Simulation summary

Au3Cu2Ag (C2/m) by DFT-HSE06 → calculated bandgap 0.00 eV
CaY₃ (Pmm2) by HISS → calculated bandgap 0.00 eV
BaPtZn₂Ga (I4mm) by DFT-r2SCAN → calculated bandgap 0.00 eV
La₂Br₄ICl (Amm2), at 1 GPa by DD-RSH-CAM+SOC → calculated bandgap 3.91 eV
CaVPt₂Sn (I4̄m2) by DFT-r2SCAN → calculated bandgap 0.00 eV
wurtzite SiGe, at 6 GPa by MS2 → calculated bandgap 0.71 eV [lab value: Si0.5Ge0.5 (alloy, amorphous): optical gap 1.45 eV (film, hydrogenated a-Si,Ge:H, about 50 at.% Ge, glow discharge, Tauc plot)]
Zr2Se (P4/nmm) by HSE12s+SOC → calculated bandgap 0.00 eV
potassium metaniobate (KNbO₃) (R3̄) by DFT-r2SCAN → calculated bandgap 4.42 eV
CaBi₂HfO₆ (R3) by MN15 → calculated bandgap 5.93 eV
InVO₂ (R3̄m) by PBEsol+SOC → calculated bandgap 0.00 eV
TiPt₈ (I4/mmm) by r²SCAN-L → calculated bandgap 0.00 eV
La₇In (Fm3̄m), +4.5% uniaxial strain along [110] by DFT-HSE06 → calculated bandgap 0.00 eV
AgPt₃Cu₂Al₂ (Fmmm) by DFT-HSE06 → calculated bandgap 0.00 eV
RbSr₂Ca₃ (P4/mmm) by DFT-HSE06 → calculated bandgap 0.00 eV
SrPbBr₄ (P4/mmm) by DD-r²SCANH → calculated bandgap 4.52 eV
InAlP₂ (R3m), +3% biaxial strain in the (11-20) plane, other dimensions held by M11 → calculated bandgap 6.45 eV [lab value: In0.5Al0.5P (zincblende random alloy, F-43m): smallest direct gap 2.6 eV (film, low-temperature optical absorption)]